At the SCAN level, AlInN2 in P4/mmm shows a hole mass (harmonic mean over directions) of 0.426 m_e.
At the PBEsol level, ZnIn2SnO6 in P-6m2 shows a volume of 12.7 Å³/atom.
According to PBE, Ag2SnBr6 in Fm-3m has an electron effective mass of 0.39 m_e.
According to PBE+D3, Al4Se3S in P3m1 has a formation energy of -0.76 eV/atom.
At the r²SCAN level, CsNiI3 in P63/mmc shows a density of 4.923 g/cm³, a mean distance to the nearest neighbour of 3.032 Å, a lattice constant a of 8.123 Å, a lattice constant c of 6.756 Å and a mean distance from the Ni site to its 6 nearest neighbours of 2.773 Å. When it is measured, a = 7.947, c = 6.657 Å (100 K, diffraction).
According to PBE, CsK4 in C2/m (on the lattice of CsRb4) (remark: doubtful) has a density of states at the Fermi level of 0.813 states/eV per atom.
At the PBE level, FeCo2Ni in P4/mmm (on the lattice of FePt2Ni) shows a mean distance to the nearest neighbour of 2.657 Å and a mean distance from the Co site to its 12 nearest neighbours of 2.686 Å.
At the GLLB-SC level, Pb4ZnS4Se in Cm (on the lattice of Pb4CdS4Se) shows a theoretical smallest direct gap of 1.776 eV.
According to PET-OMat-S (machine-learned potential), Co7Pd3 in P3m1 (+1% uniaxial strain along [1-100], other dimensions held) has an energy relative to the unstrained cell of 1.147 meV/atom and a uniaxial stress, positive in tension of 2.910 GPa.
According to MACE-MPA-0 (machine-learned potential), Pd2Ni2GeSi3 in Pm (+0.75% biaxial strain in the (001) plane) has a volume of 13.9 Å³/atom.
At the LDA level, marcasite FeS2 in Pnnm (+2% biaxial strain in the (001) plane) shows a volume of 13.2 Å³/atom. In the lab, unstrained FeS2 (Pnnm) shows a volume of 13.61 Å³/atom (diffraction).
According to r²SCAN+D4, zinc blende CdS (+3% biaxial strain in the (001) plane) has a volume of 25.4 Å³/atom. When unstrained CdS (F-43m) is measured, the volume is 24.81 Å³/atom (diffraction).
At the PBE level, Mn6AuGaC2 in P4/mmm (-0.5% biaxial strain in the (100) plane) shows a volume of 11.8 Å³/atom.
According to PBE, B2 CoAl in Pm-3m (+1% biaxial strain in the (110) plane, other dimensions held) (remark: without LO-TO splitting) has a highest zone-center phonon of 322 cm-1.
At the SevenNet-0 (machine-learned potential) level, ZrSiC2 in P3m1 shows a bulk modulus of 198 GPa.
According to PBE, SiGe in I-4m2 has an elastic Debye temperature of 447.5 K.
At the rev-vdW-DF2 level, AlB5N6 in Amm2 shows a formation energy of -1.10 eV/atom.
According to PBEsol, MgCd2PAs in P3m1 (+1.2% uniaxial strain along [11-20]) has a lowest optical phonon at the zone centre (negative if imaginary) of 71.46 cm⁻¹.
According to PBEsol, Cr6BSnSi in P-6 has a theoretical band gap of 0.00 eV.
At the WC level, gamma′-Ni3Al shows a magnetic moment of 0.18 μB/atom. In the lab, it shows a saturation moment per atom of 0.0575 μB (L12).
According to PET-OMat-S+D3(BJ) (machine-learned potential), β-Si3N4 (started as P63/m) has a volume of 10.4 Å³/atom. In the lab, Si3N4 (P63/m) shows a volume of 10.40 Å³/atom (295 K, diffraction).
At the PBEsol level, spinel Co3O4 (+0.8% biaxial strain in the (111) plane) shows a theoretical smallest direct gap of 0.189 eV.
According to PBE, Li2NaAs in Fm-3m (remark: without LO-TO splitting) has a highest zone-center phonon of 319 cm-1.
At the PBEsol level, VTaO4 in Cmc21 shows a theoretical smallest direct gap of 0.685 eV.
According to r²SCAN+SOC, a 2D sheet of SnS2 has an electron affinity of 5.15 eV.
According to rev-vdW-DF2, PbSiCSn in P3m1 has a density of states within about 0.4 eV of the Fermi level of 0.341 states/eV per atom.
According to PBEsol, CuTlSe2 in I-42d (-2.25% biaxial strain in the (110) plane) has a lattice constant a of 5.845 Å, a lattice constant c of 11.52 Å, a density of 7.196 g/cm³, a mean distance to the nearest neighbour of 2.447 Å, a shortest distance from Tl to its first shell of neighbours of 2.685 Å and a longest distance from Tl to its first shell of neighbours of 2.699 Å. In the lab, unstrained CuTlSe2 (chalcopyrite, I-42d) shows a = 5.83, c = 11.6 Å (298 K). In the lab, unstrained CuTlSe2 (chalcopyrite, L.T., I-42d) shows a density of 7.11 g/cm³.
According to r²SCAN+rVV10, Pb2Mn2Te5 in P-3m1 has a theoretical band gap of 0.00 eV.
According to PBEsol, VSe in Cmcm (+3% biaxial strain in the (001) plane) has a lattice constant a of 3.892 Å, a lattice constant b of 6.131 Å, a lattice constant c of 5.735 Å, a density of 6.305 g/cm³, a mean distance to the nearest neighbour of 2.564 Å and a shortest distance from Se to its first shell of neighbours of 2.564 Å.
According to PET-OMat-S (machine-learned potential), Zr2NP in R-3m has a shear modulus (Hill average) of 103.7 GPa, a Young's modulus (Hill average) of 260.2 GPa, an elastic constant C11 of 296.8 GPa, an elastic constant C12 of 109.6 GPa, an elastic constant C13 of 117.5 GPa and an elastic constant C33 of 308.6 GPa.
At the LDA level, KNaMg2As2 in P4mm shows a theoretical smallest direct gap of 0.864 eV.
At the PBEsol level, LaCuOS in P4/nmm (+3% uniaxial strain along [110]) shows a mean transverse strain of -0.982 %.